{"compound": "Sc2MgS4", "space_group": "Fd-3m", "method": "PET-OMAD-S (machine-learned potential)", "volume [Å³ per atom]": 21.1, "measured": "volume 21.43 Å³/atom (diffraction)"}
{"compound": "InGa₄As₃Sb₂(010) surface", "space_group": "Cm, #8", "system": "6.3 Å slab", "method": "PBEsol", "surface energy [J/m²]": 0.61}
{"compound": "Cu₃AsS₄", "space_group": "Pmn2₁, #31", "system": "silicon dopant on an arsenic site, substitution level 1/4", "method": "PBEsol", "remark": "doubtful: it includes the strain energy of another functional's geometry", "substitution energy [eV]": -2.01}
{"compound": "AlB₂N₃", "space_group": "Cmc2₁, #36", "method": "LDA", "remark": "doubtful: it includes the strain energy of another functional's geometry", "energy of formation [eV per atom]": -1.71}